Calculated properties

Crystal & Space group & Case & Theory & Remark & Largest on-site spin moment [μB] & measured \\
\hline
Ga$_{15}$In$_{2}$Co$_{5}$Y$_{6}$ & C2/m, no. 12 & - & DFT-PBE & - & 0.340 & - \\
orthorhombic VCrO$_{4}$ & Cmcm, no. 63 & - & SCAN & - & 2.764 & ordered moment = 2.1 μB (VCrO4 type, for Cr, neutron diffraction) \\
α-Fe$_{2}$O$_{3}$ & - & biaxial ε$_{∥}$ = +4.5%, (0001) plane & rSCAN & doubtful: the run may have ended in a false, metastable or unconverged electronic or spin state & 4.021 & unstrained Fe2O3 (α, corundum, R-3c): ordered moment = 5 μB (for Fe) \\
rutile-type CoF$_{2}$ & - & - & DFT-PBE & not the ground state & 2.707 & ordered moment = 2.57 μB (rutile, powder, for Co, neutron diffraction) \\
TiFe3O6 & R3 & - & PBE+U & - & 4.119 & - \\
LiFeOS & P4/nmm, no. 129 & - & DFT-r2SCAN & not the ground state & 4.040 & - \\
ZnCr2O4 & I41/amd & +2.25% biaxial strain in the (001) plane & TASK & - & 2.847 & - \\
Ga$_{4}$FeCa & Pmma, no. 51 & - & DFT-PBE & - & 0.790 & - \\